Task: estimate the DFT-HSE06 result for Ga$_2$Se$_2$Te [I4$_1$md].
Answer: a 7.361 angstrom and lattice parameter c 10.90 angstrom
Experiment gives Ga2Se2Te (I41md) a = 7.261, c = 10.72 Å (diffraction).

Task: estimate the DFT-r2SCAN result for a S substitutional on Br in ordered CsCl$_{0.75}$Br$_{0.25}$ [Pm-3m] (sublattice concentration 1/4).
Answer: net spin magnetisation per cell 1 Bohr magnetons

Q: What does DFT-r2SCAN give for Sr5Cu3 [Fmmm]?
A: The near-Fermi-level density of states (DOS, window half-width ≈ 0.4 eV) is 0.667 states/eV per atom.

Task: estimate the HSE06+D3(BJ) result for a Sn substitutional on In (4-fold site) in In$_2$Te$_3$ (indium telluride) [P1] (sublattice concentration 1/14).
Answer: ΔE$_{sub}$ 0.53 eV

Task: estimate the DFT-r2SCAN result for a (110)-oriented surface of fluorite NpO$_2$ (3.8 Å thick layer).
Answer: net magnetic moment μ 1.00 μ_B/atom

Q: What does DFT-HSE06 give for Cd substituting for Ag (site 2 of 2) in AuAg2GeSe4 [I-4] (1 in 8)?
A: The ΔE$_{sub}$ is -1.47 eV.

Task: estimate the DFT (LDA) result for a sheet of Al2Se5 [C2/m] (2 layers).
Answer: electron affinity χ 4.16 eV

Task: estimate the DFT (LDA) result for SrNiSiN [P4/nmm].
Answer: calculated band gap 0.00 eV